Measurements on C (R-3m) at ambient pressure find a volume of 8.74 Å³/atom (diffraction). We ran vdW-DF-cx on rhombohedral graphite (C) (R-3m, rhombohedral) (under an applied pressure of 2 GPa) and found that its volume is 8.2 Å³/atom.
We ran GGA-PBEsol on rhombohedral W5Al2 (R-3m, rhombohedral) and found that its bulk elastic modulus is 226 GPa.
When rhombohedral InAl3AsBi3 (R3m, rhombohedral) is calculated with PET-OMAD-S (machine-learned potential), the volume is 30.8 Å³/atom.
We ran r²SCAN on tetragonal PdWHf2 (P4/mmm, tetragonal) (+4.5% uniaxial strain parallel to [110]) and found that its lowest optical phonon frequency at Γ (imaginary shown as negative) is 79.56 1/cm.
When CdY2Ag (P4/mmm) (-2.4% biaxial strain in the (001) plane) is calculated with r²SCAN, the strain perpendicular to the (001) plane is 3.818 %.
We ran PET-MAD-S 1.6 (machine-learned potential) on TaTiSi (I4/mmm) (remark: without LO-TO splitting) and found that its highest-frequency Γ mode without LO–TO splitting is 398 1/cm.
We ran RPA@r2SCAN on half-Heusler SnIrTa and found that its formation energy from the elements is -0.59 eV/atom.
We ran GGA-PBEsol on tetragonal ZnPt3V2 (P4/mmm, tetragonal) (-1.5% uniaxial strain parallel to [001]) and found that its lowest optical phonon frequency at Γ (imaginary shown as negative) is 70.15 1/cm.
We ran AM05 on orthorhombic AlCdNO (Pmc2_1, orthorhombic) (constrained to the ZnAlNO lattice) and found that its mean electronic dielectric constant ε∞ is 4.841 and its static refractive index n(0) averaged over directions is 2.200.
We ran r²SCAN on cubic InRh2Zn (Fm-3m, cubic) and found that its formation energy from the elements is -0.50 eV/atom.
When tetragonal InHg2AgTe4 (I-42m, tetragonal) is calculated with HSE06, the formation energy from the elements is -0.35 eV/atom.
When Ti3Ir2NiZn3 (P-62m) is calculated with GGA-PBEsol, the volume is 14.1 Å³/atom.
We ran HSE06 on monoclinic Sc6AsPS4 (C2/m, monoclinic) and found that its mean density of states in a window of roughly ±0.4 eV centred on EF is 0.355 states/eV per atom.
We ran r²SCAN on RhAg4 (I4/m) (+1.2% uniaxial strain along [001]) and found that its unit cell dimension a is 6.331 Å, its c-axis length is 4.119 Å, its mass per unit volume is 10.75 g/cm3, its mean nearest-neighbour (NN) spacing is 2.817 Å, its shortest Rh–neighbor distance in the first coordination shell is 2.830 Å and its d_max from Rh to its first coordination shell is 2.864 Å.
When SrAg2Se2 (I4/mmm) is calculated with N12, the VRH shear modulus G is 18.55 GPa, the isotropic Young's modulus in the Voigt–Reuss–Hill (VRH) scheme is 50.00 GPa, the energy relative to the P-3m1 phase is 56.24 meV atom⁻¹, the Poisson's ratio (Hill) is 0.348 and the longitudinal wave speed cL in a polycrystal is 3.446 km s⁻¹.
When CaNiGe (P4/nmm) is calculated with MACE-MPA-0 (machine-learned potential), the volume is 19.7 Å³/atom.
Measurements on Ir3Ta (Pm-3m) find a = 3.886 Å (diffraction) and a density of 20.6 g/cm³ (approximate). When L12 Ir3Ta (Pm-3m, cubic) is calculated with r²SCAN, the unit cell dimension a is 3.898 Å, the mass per unit volume is 21.24 g/cm3 and the mean nearest-neighbour (NN) spacing is 2.756 Å.
We ran r²SCAN on RuCo3 (R-3m) and found that its unit cell dimension a is 2.575 Å, its c-axis length is 24.85 Å, its mass per unit volume is 9.705 g/cm3 and its mean nearest-neighbour (NN) spacing is 2.509 Å.
We ran r²SCAN on rhombohedral RuLaSrBaO6 (R3, rhombohedral) (+3% [11-20] uniaxial strain, lateral dimensions fixed) (remark: not the ground state) and found that its lowest optical phonon frequency at Γ (imaginary shown as negative) is 85.78 1/cm.
We ran DD-RSH-CAM on hexagonal HgMgO2 (P6_3/mmc, hexagonal) and found that its theoretical smallest direct gap is 4.282 eV.
Measurements on unstrained CdTe (F-43m) find a highest zone-centre phonon of 141 cm⁻¹ (Raman scattering). When wurtzite CdTe (+1% uniaxial strain parallel to [0001]) is calculated with bond-order (force field) (remark: without LO-TO splitting), the highest-frequency Γ mode without LO–TO splitting is 184 1/cm.
We ran Tersoff (force field) on 2H-Ge (2H diamond input geometry) and found that its E − E(diamond structure) is 0.000 meV atom⁻¹.
We ran HSE06 on tetragonal LiCo5 (P4/mmm, tetragonal) and found that its theoretical bandgap is 0.00 eV.
In experiments on WS2 (P63/mmc) at ambient pressure, the thermal conductivity is 53 W/(m K) (bilayer), the thermal conductivity is 124 W/(m K) (in the basal plane, 295 K) and the thermal conductivity is 1.7 W/(m K) (along c, 295 K). When rhombohedral WS2 (under an applied pressure of 1.5 GPa) is calculated with PET-OMat-S+D3(BJ) (machine-learned potential), the mean phonon thermal conductivity κph at a temperature of 300 K is 126.5 W/m-K, the phonon thermal conductivity perpendicular to the c-axis at 300 K is 187.6 W/m-K, the c-axis lattice thermal conductivity at 300 K is 4.378 W/m-K and the mean κ_lat of the monoisotopic crystal at T = 300 K is 175.8 W/m-K.
We ran MGGAC on orthorhombic In3P2As (Imm2, orthorhombic) and found that its electron effective mass is 0.10 m_e.
We ran PBEsol+SOC on tetragonal Pd2Fe2Cr (I4/mmm, tetragonal) (under an applied pressure of 3 GPa) (remark: doubtful) and found that its highest atom-resolved orbital moment mL in absolute value is 0.062 Bohr magnetons.
We ran GGA-PBEsol on Y2C electride ([11-20]–[1-100] shear strain: +3%) and found that its mean density of states in a window of roughly ±0.2 eV centred on EF is 0.917 states/eV per atom, its average Fermi velocity is 2.307 10⁵ m/s, its total energy per atom referenced to zero strain is 2.745 meV atom⁻¹ and its shear stress τ is 1.374 GPa.
When rhombohedral ZnFeLa2O6 (R-3, rhombohedral) (under an applied pressure of 20 GPa) is calculated with GGA-PBEsol, the unit cell dimension a is 5.334 Å, the c-axis length is 12.69 Å, the mass per unit volume is 7.887 g/cm3, the mean nearest-neighbour (NN) spacing is 1.949 Å, the shortest La–neighbor distance in the first coordination shell is 2.382 Å and the d_max from La to its first coordination shell is 2.649 Å.
We ran rVV10 on rhombohedral CIN (R3m, rhombohedral) (under an applied pressure of 3 GPa) and found that its theoretical smallest direct gap is 3.899 eV.
When monoclinic Ti4PbO9 (C2, monoclinic) (constrained to the PbGe4O9 lattice) is calculated with r2SCAN+rVV10, the theoretical smallest direct gap is 3.142 eV.
When orthorhombic AlGa3P2N2 (Cmm2, orthorhombic) is calculated with AK13, the theoretical smallest direct gap is 0.579 eV.
We ran GGA-PBEsol on Mg2Hg2ZnS5 (R3m) and found that its c13 is 43.90 GPa, its c33 is 101.4 GPa, its c44 is 15.68 GPa, its Poisson's ratio (Hill) is 0.365, its longitudinal wave speed cL in a polycrystal is 4.183 km s⁻¹ and its transverse sound velocity vt of the polycrystalline aggregate is 1.929 km s⁻¹.